| compound | space group | method | V/N [A^3/atom] | observed |
|---|---|---|---|---|
| LaTaRu | P4/nmm | r²SCAN | 23.1 | - |
| VRuIrPt | Pmmm | r²SCAN | 13.9 | - |
| Ca2Zn3Ga5 | P-4m2 | r²SCAN | 19.0 | - |
| ζ-V4C3 | - | r²SCAN | 9.8 | - |
| C8H20NiO8 | P-1 | r2SCAN+rVV10 | 7.8 | volume 8.35 Å³/atom (293 K, diffraction) |
| CsKVBr6 | Cm | r2SCAN+U+rVV10 | 31.3 | - |
| Ba3LaB24 | P4/mmm | r²SCAN | 10.8 | - |
| AgCu2TiS4 | I-42m | r²SCAN | 19.7 | - |
| AgTiS2 | R-3m | r²SCAN | 19.2 | - |
| Mo2Cr | Cmcm | r²SCAN | 14.5 | - |
| CaPtF6 (calcium hexafluoroplatinate) | C2/m | r²SCAN | 16.3 | CaPtF6 (R-3): volume 14.64 Å³/atom (diffraction) |
| Tl3YAc2S6 | C2/m | r2SCAN+rVV10 | 29.1 | - |
| Ba5Sb3O | I4/mcm | r2SCAN+rVV10 | 36.8 | - |
| HfRh6Al5 | Cmmm | r²SCAN | 13.9 | - |
| Zr10FeSb5 | I422 | r²SCAN | 21.7 | - |
| MgIr4Ge6 | I-42m | r²SCAN | 17.3 | - |
| Sr3Pt7Ga2 | R-3m | r²SCAN | 19.2 | - |
| C17H15ClO | P-1 | r2SCAN+rVV10 | 9.4 | - |
| Cs2NaAsS4 | C2/m | r2SCAN+rVV10 | 31.0 | - |
| Sc2CrH6 | Fm-3m | r²SCAN | 7.8 | - |
| CsCrO3Cl (cesium chlorochromate) | Pnma | r²SCAN | 21.8 | - |
| Cs3ZnH5 | I4/mcm | r²SCAN | 23.1 | - |
| Mg2In7 | P-31m | r²SCAN | 25.0 | - |
| LaCu6Si2 | P4/mmm | r²SCAN | 14.6 | - |
| K2PbVCl8 | P2/m | r2SCAN+U+rVV10 | 29.4 | - |
| DyHo2YN4 | P2/m | r²SCAN | 14.4 | - |
| Ba2HCl2F | P4/nmm | r²SCAN | 23.4 | - |
| LiCdN | R3m | r²SCAN | 14.6 | - |
| Ti3Ge | Pm-3n | r²SCAN | 16.0 | - |
| TlRuF5 | C2/c | r²SCAN | 16.3 | - |
| BiAuOTe | P4/nmm | r²SCAN | 21.1 | - |
| ZrPt2Zn3 | P6/mmm | r²SCAN | 16.0 | - |